| Compound | Symmetry | System | Method | Remark | Result | experiment |
|---|---|---|---|---|---|---|
| Au2Cu | I4/mmm, No. 139 | - | optB88-vdW | doubtful: it relaxed to a cell whose proportions differ from the given one's by over 8% | D(E) averaged from about 0.2 eV below to about 0.2 eV above EF 0.282 states/eV per atom; average electron speed at the Fermi level 11.38 10⁵ m/s | - |
| Ta2Se | P4/nmm, No. 129 | [110] axis strained uniaxially by -0.8% | PBEsol | - | D(E) averaged from about 0.2 eV below to about 0.2 eV above EF 0.680 states/eV per atom | - |
| ZrNb4 | C2/m, No. 12 | - | WC | - | D(E) averaged from about 0.2 eV below to about 0.2 eV above EF 1.611 states/eV per atom | - |
| TiNbMoPt | F-43m, No. 216 | - | PBEsol+SOC | - | D(E) averaged from about 0.2 eV below to about 0.2 eV above EF 0.968 states/eV per atom | - |
| TiTaSi2 | P2/m, No. 10 | constrained to the TiTaAl2 lattice | r2SCAN+SOC | - | D(E) averaged from about 0.2 eV below to about 0.2 eV above EF 0.765 states/eV per atom; average electron speed at the Fermi level 4.238 10⁵ m/s | - |
| MoRu2 | I4/mmm, No. 139 | - | HSE06 | - | D(E) averaged from about 0.2 eV below to about 0.2 eV above EF 1.052 states/eV per atom; average electron speed at the Fermi level 4.894 10⁵ m/s | - |
| bcc tantalum | - | [111] axis strained uniaxially by +1.2% | PBEsol | - | D(E) averaged from about 0.2 eV below to about 0.2 eV above EF 1.344 states/eV per atom; average electron speed at the Fermi level 5.990 10⁵ m/s; ħω_p (directional average) 9.059 eV; Drude plasma frequency for light polarized in the basal plane 9.064 eV; Drude plasma frequency for light polarized along c 9.048 eV; direction-averaged ρλ 4.127 10⁻¹⁶ Ω m² | unstrained Ta (Im-3m): plasma energy 7.2 eV (295 K, Drude fit), plasma energy 6.2 eV |
| Nb2Al | I4/mmm, No. 139 | - | r2SCAN+SOC | - | D(E) averaged from about 0.2 eV below to about 0.2 eV above EF 1.020 states/eV per atom; average electron speed at the Fermi level 2.807 10⁵ m/s | - |
| Ba2TaSnO6 | P4/mmm, No. 123 | [110] axis strained uniaxially by +1.5% | HISS | - | D(E) averaged from about 0.2 eV below to about 0.2 eV above EF 0.082 states/eV per atom; E_strain 2.325 meV atom⁻¹; uniaxial normal stress (compression negative) 3.565 GPa | - |
| Sc2SnSb | R-3m, No. 166 | - | LAK | - | D(E) averaged from about 0.2 eV below to about 0.2 eV above EF 0.404 states/eV per atom; average electron speed at the Fermi level 5.941 10⁵ m/s | - |
| LaCoSi | I41md, No. 109 | constrained to the LaPdSi lattice | PBEsol | - | D(E) averaged from about 0.2 eV below to about 0.2 eV above EF 1.143 states/eV per atom | - |
| La2CuAl3 | P3m1, No. 156 | - | PBEsol | - | D(E) averaged from about 0.2 eV below to about 0.2 eV above EF 0.717 states/eV per atom; Hill-averaged shear modulus GH 35.10 GPa; polycrystalline Young's modulus (Hill) 88.00 GPa; elastic modulus C11 139.3 GPa; elastic modulus C12 41.65 GPa; elastic modulus C13 49.68 GPa | - |
| TaSiCSn | R3m, No. 160 | - | PBEsol | - | D(E) averaged from about 0.2 eV below to about 0.2 eV above EF 0.762 states/eV per atom; average electron speed at the Fermi level 3.332 10⁵ m/s | - |
| Sc2ZrAuCu2Al3 | Amm2, No. 38 | - | LDA | - | D(E) averaged from about 0.2 eV below to about 0.2 eV above EF 0.690 states/eV per atom | - |
| BaCuZn2Ga | Imm2, No. 44 | - | vdW-DF3-opt1 | - | D(E) averaged from about 0.2 eV below to about 0.2 eV above EF 0.512 states/eV per atom | - |
| LaCoAl5 | P4/mmm | at 6 GPa | optB88-vdW | - | D(E) averaged from about 0.2 eV below to about 0.2 eV above EF 0.259 states/eV per atom | - |
| cubic perovskite BaMoO3 | Pm-3m, No. 221 | uniaxial strain ∥ [111]: -3%, transverse dimensions constant | r2SCAN | - | D(E) averaged from about 0.2 eV below to about 0.2 eV above EF 0.363 states/eV per atom; E_strain 12.38 meV atom⁻¹; uniaxial normal stress (compression negative) -10.36 GPa | - |
| Pt3Au2 | R-3m, No. 166 | +4.5% [11-20]/[0001] shear strain | r2SCAN+SOC | - | D(E) averaged from about 0.2 eV below to about 0.2 eV above EF 0.865 states/eV per atom | - |
| CaAgGa2Si | Imm2, No. 44 | constrained to the CaCuGa2Si lattice | mBEEF | - | D(E) averaged from about 0.2 eV below to about 0.2 eV above EF 0.186 states/eV per atom | - |
| Rh2AuAl | P4/mmm | - | optB88-vdW | - | D(E) averaged from about 0.2 eV below to about 0.2 eV above EF 0.949 states/eV per atom; average electron speed at the Fermi level 2.994 10⁵ m/s | - |
| ZnInAl | P4/nmm, No. 129 | - | HSE06 | - | D(E) averaged from about 0.2 eV below to about 0.2 eV above EF 0.307 states/eV per atom; Hill-averaged shear modulus GH 16.46 GPa; polycrystalline Young's modulus (Hill) 44.48 GPa; elastic modulus C11 56.59 GPa; elastic modulus C12 36.63 GPa; elastic modulus C13 48.41 GPa | - |
| D019 Fe3Ga | P63/mmc | - | r2SCAN | - | D(E) averaged from about 0.2 eV below to about 0.2 eV above EF 0.566 states/eV per atom; spin polarisation of the electronic states near the Fermi level -30.51 %; largest atomic spin magnetic moment 2.623 μB | Fe3Ga (Fm-3m): ordered moment 2.5 μB (for Fe) |
| BaRuP | P4/nmm, No. 129 | - | HSE06 | - | D(E) averaged from about 0.2 eV below to about 0.2 eV above EF 0.453 states/eV per atom | - |
| BaAg2As2 | P4/mmm, No. 123 | - | rev-vdW-DF2 | - | D(E) averaged from about 0.2 eV below to about 0.2 eV above EF 0.389 states/eV per atom | - |
| W | Pm-3n | - | r2SCAN | doubtful | D(E) averaged from about 0.2 eV below to about 0.2 eV above EF 0.330 states/eV per atom | - |
| LaCuGa6 | P4/mmm, No. 123 | constrained to the LaAgGa6 lattice | r2SCAN | - | D(E) averaged from about 0.2 eV below to about 0.2 eV above EF 0.234 states/eV per atom | - |
| φ-AgIn2 | - | - | r2SCAN | - | D(E) averaged from about 0.2 eV below to about 0.2 eV above EF 0.380 states/eV per atom | - |
| NbAu2 | P6/mmm, No. 191 | under 12 GPa pressure | r2SCAN | - | D(E) averaged from about 0.2 eV below to about 0.2 eV above EF 0.272 states/eV per atom; average electron speed at the Fermi level 6.997 10⁵ m/s | - |
| Sn2BiSbSe5 | R3m, No. 160 | - | r2SCAN+rVV10 | - | D(E) averaged from about 0.2 eV below to about 0.2 eV above EF 0.087 states/eV per atom | - |
| Sc3AuIn2 | P4/mmm, No. 123 | - | PBEsol | - | D(E) averaged from about 0.2 eV below to about 0.2 eV above EF 0.864 states/eV per atom; ħω_p (directional average) 3.581 eV; Drude plasma frequency for light polarized in the basal plane 3.387 eV; Drude plasma frequency for light polarized along c 3.940 eV; direction-averaged ρλ 15.75 10⁻¹⁶ Ω m²; resistivity–mean free path product in the basal plane 18.06 10⁻¹⁶ Ω m² | - |
| AgInSn2 | P4/mmm | +6.75% shear strain between [100] and [001] | r2SCAN | - | D(E) averaged from about 0.2 eV below to about 0.2 eV above EF 0.386 states/eV per atom; average electron speed at the Fermi level 9.624 10⁵ m/s; τ 0.506 GPa | - |
| YScCTe | P-3m1, No. 164 | constrained to the YScCSe lattice | r2SCAN | - | D(E) averaged from about 0.2 eV below to about 0.2 eV above EF 0.124 states/eV per atom | - |